First-principles data

compound  symmetry  system  method  remark  computed band-gap energy [eV]  observed
monoclinic Ba3Sc2Bi4  C2/m  +1.5% (100) biaxial strain, out-of-plane dimension fixed  evGW0@r2SCAN  doubtful: the step to a band edge, which was taken from another method's bands, may not hold here  1.2  -
orthorhombic MoN  Pnma  under uniaxial strain of -1.6% in the [001] direction  PBEsol  -  0.0  unstrained MoN (hexagonal, ordered, P63mc): band gap 0 eV (a metal, no gap)
Ti3C2As  P63/mmc  -1% biaxial strain in the (10-10) plane  HSE06  -  0.0  -
AsF3  Ama2  -  DD-RSH-CAM  -  9.7  -
Zn3PbHg2S6  P1  -  PBEsol  -  0.8  -
cubic AuPF6  Fm-3m  cell parameters taken from AuAsF6  HSE06  -  3.5  -
trigonal In5AlP4As2  P3m1  (11-20)-plane biaxial strain: +3%  r2SCAN+D3(BJ)  -  0.3  -
cubic TeF6  Im-3m  at 6 GPa  r2SCAN+D3(BJ)  -  5.7  -
tetragonal Co2NiGeSi2  P4/mmm  -  PBEsol  -  0.0  -
triclinic MnC18N5H16O4  P-1  under uniaxial strain of +1.5% in the [001] direction  HSE06  -  2.8  -
β-InSe  P63/mmc  at 1 GPa  B1WC  -  1.2  InSe (P63/mmc) at ambient pressure: band gap 1.27 eV (300 K, optical absorption)
tetragonal Ti4CuNi  P4/mmm  -  HSE06  -  0.0  -
LiIrSi2O6  R3  -  r2SCAN  -  3.3  -
rhombohedral ordered AlP0.5As0.5  R3m  -  r2SCAN  -  1.7  -
trigonal Co5Ni2Si2Ge2  P3m1  -  mBEEF  -  0.0  -
orthorhombic TiCoSi  Pnma  -2.4% (001) biaxial strain, out-of-plane dimension fixed  r2SCAN  -  0.0  -
Au3NO3Se  R3c  -  HSE06  -  1.3  -
monoclinic Rb2SrCaAsP  Pm  under uniaxial strain of +3% in the [100] direction  HSE06  -  1.8  -
triclinic C14H14Cl2N2OHg  P-1  cell parameters taken from C14H14Cl2N2OZn  M06-2X  -  5.2  -
WRuCu  I4mm  -  AM05  -  0.0  -
TaWS2Se2  -  sheet  PBEsol  -  0.0  -
rhombohedral Nb5CN4  R-3m  -  PBEsol  -  0.0  -
orthorhombic PbO2  Pnma  -  HSE06  doubtful  0.4  PbO2 (β, P42/mnm): optical gap 1.7 eV
orthorhombic Mg5Pt6Al  Immm  -  HSE06  -  0.0  -
rhombohedral YLuO3  R-3c  -  r2SCAN  -  3.7  -
Fe2Rh5Pt  I4/mmm  -1.5% biaxial strain in the (001) plane  PBEsol+DMFT  -  0.0  -
trigonal Ni5CuIn9  P31m  -  HSE06  -  0.0  -
orthorhombic Mn3Cu  Pmmn  cell parameters taken from Ni3Cu  PBEsol  doubtful  0.0  -
monoclinic TlAsP2Se6  P21  -  PBEsol  -  1.1  -
rhombohedral InGaZnO4  R3m  (11-20)-plane biaxial strain: -3%  HSE06  -  3.1  unstrained InGaZnO4 (R-3m): band gap 3.27 eV (powder, optical gap)
orthorhombic Sr2Bi2Se7  Imma  -  MS0  -  0.0  -
tetragonal SrCaTi2N4  P4mm  -  r2SCAN  -  1.2  -